First-principles data

Task: estimate the LDA result for TaPt2Te6 (space group C2/m).
Answer: average volume per atom 25.5 Å^3/atom

Measurements on CoFe (Pm-3m) at ambient pressure find a volume of 11.66 Å³/atom (diffraction).
Task: estimate the rSCAN result for B2 CoFe (at a pressure of 6 GPa).
Answer: average volume per atom 11.0 Å^3/atom

Q: What does GGA-PBEsol give for Li2TaNbO6 (space group C2, #5) (+1% [001] uniaxial strain)?
A: The average volume per atom is 12.0 Å^3/atom.

Q: What does PBE+D3(BJ) give for NbVSe4 (space group P-6m2)?
A: The average volume per atom is 20.3 Å^3/atom.

Task: estimate the GGA-PBEsol result for Sn7Si (space group P-43m, #215).
Answer: average volume per atom 32.6 Å^3/atom

Q: What does PET-OMat-S (machine-learned potential) give for ZrTi2N3 (space group P-3m1, #164)?
A: The average volume per atom is 10.5 Å^3/atom.

Task: estimate the GGA-PBEsol result for Ca2TiFeO6 (space group P4/mmm, #123).
Answer: average volume per atom 10.8 Å^3/atom

Task: estimate the GGA-PBEsol result for CdPb2SeTe2 (space group P3m1).
Answer: average volume per atom 39.0 Å^3/atom

Q: What does GGA-PBE give for Pb4SnSe5 (space group I4/mmm, #139) (+1% biaxial strain parallel to (001))?
A: The average volume per atom is 30.2 Å^3/atom.

Q: What does GGA-PBE give for CdZn3Te4 (space group P3m1, #156) (+1% [0001] uniaxial strain)?
A: The average volume per atom is 31.1 Å^3/atom.

Experimentally, Tm (P63/mmc) has a volume of 30.10 Å³/atom (diffraction).
Task: estimate the PET-OMat-S (machine-learned potential) result for thulium (Tm) (space group P6_3/mmc, #194).
Answer: average volume per atom 30.4 Å^3/atom

Q: What does MACE-MPA-0 (machine-learned potential) give for MgCdCa8Se10 (space group P3m1)?
A: The average volume per atom is 31.4 Å^3/atom.

Q: What does GGA-PBEsol give for Li2TaNbS6 (space group R3, #146)?
A: The average volume per atom is 18.6 Å^3/atom.

Task: estimate the GGA-PBEsol result for Pt4GeSi3 (space group Pm).
Answer: average volume per atom 15.3 Å^3/atom

Task: estimate the GFN1-xTB (tight binding) result for Ag2Br3 (space group R-3c, #167).
Answer: average volume per atom 27.3 Å^3/atom

Task: estimate the GGA-PBE result for CdSnSTe (space group P4/mmm, #123) (at a pressure of 4 GPa).
Answer: average volume per atom 25.1 Å^3/atom

In the lab, MnTe (P63/mmc) shows a volume of 25.08 Å³/atom (diffraction).
Q: What does GGA-PBEsol give for manganese telluride (MnTe) (space group Fm-3m, #225) (ferromagnetic order)?
A: The average volume per atom is 21.8 Å^3/atom.

Experiment gives SnBr4 (P21/c) at ambient pressure a volume of 38.96 Å³/atom (diffraction).
Q: What does PET-OMAD-S+D3(BJ) (machine-learned potential) give for SnBr4 (space group P21/c) (at 4 GPa)?
A: The average volume per atom is 26.8 Å^3/atom.

Task: estimate the SevenNet-l3i5 (machine-learned potential) result for ZrTi3O8 (space group P1, #1) (-0.5% biaxial strain parallel to (001)).
Answer: average volume per atom 12.5 Å^3/atom

Experimentally, Bi (R-3m) has a volume of 35.38 Å³/atom (diffraction).
Q: What does PET-OMAD-S (machine-learned potential) give for bismuth (Bi) (space group P6_3/mmc, #194)?
A: The average volume per atom is 30.0 Å^3/atom.

Task: estimate the GGA-PBE result for WTiO4 (space group I-4m2, #119) (+1.5% biaxial strain parallel to (001)).
Answer: average volume per atom 11.4 Å^3/atom

Task: estimate the PET-OMAD-S (machine-learned potential) result for lithium indium oxide (LiInO2) (space group I4_1/amd, #141) (-1% [001] uniaxial strain).
Answer: average volume per atom 10.9 Å^3/atom

Q: What does rev-vdW-DF2 give for PdSeS (space group P2_1/c, #14) (+1% [001] uniaxial strain)?
A: The average volume per atom is 19.9 Å^3/atom.

Task: estimate the LDA result for GaMgInO4 (space group R3m, #160).
Answer: average volume per atom 11.4 Å^3/atom